{"compound": "Ca6SeS5", "space_group": "C2/m", "method": "DFT-HSE06", "average distance between S and its 6 nearest neighbours [Å]": 2.861}
{"compound": "Ba2Nb2O7", "space_group": "C2/m", "system": "-3% [010] uniaxial strain", "method": "DFT-r2SCAN", "longest O–neighbour distance in the first coordination sphere [Å]": 1.939, "avg. transverse strain ε_T [%]": 1.034}
{"compound": "delafossite PdCoO2", "space_group": "R-3m", "system": "+1.6% biaxial strain in the (10-10) plane, other dimensions held", "lab value": "unstrained PdCoO2 (delafossite, R-3m): band gap 0 eV (metallic, no gap)", "method": "PBEsol+DMFT", "theoretical band gap [eV]": 0.0}
{"compound": "Au3Ag", "space_group": "P-6m2", "method": "HISS", "electronic DOS in a window of about ±0.2 eV centered on the Fermi energy [states/eV per atom]": 0.245, "⟨v_F⟩ [10⁵ m/s]": 14.43}
{"compound": "Co2Ni4Pt3", "space_group": "C2/m", "method": "DFT-PBEsol", "magnetization M [μB per atom]": 0.8}
{"compound": "LiZrIrSn", "space_group": "F-43m", "method": "mTASK", "hole effective mass (harmonic mean over directions) [m0]": 0.598}
{"compound": "Ag2InGaSe2Te2", "space_group": "C2", "system": "biaxially strained by +3% in the (001) plane", "method": "DFT-r2SCAN", "average volume per atom [Å3/atom]": 30}
{"compound": "CdPSeTe2", "space_group": "C2/m", "method": "PBEsol+D3(BJ)", "average volume per atom [Å3/atom]": 26}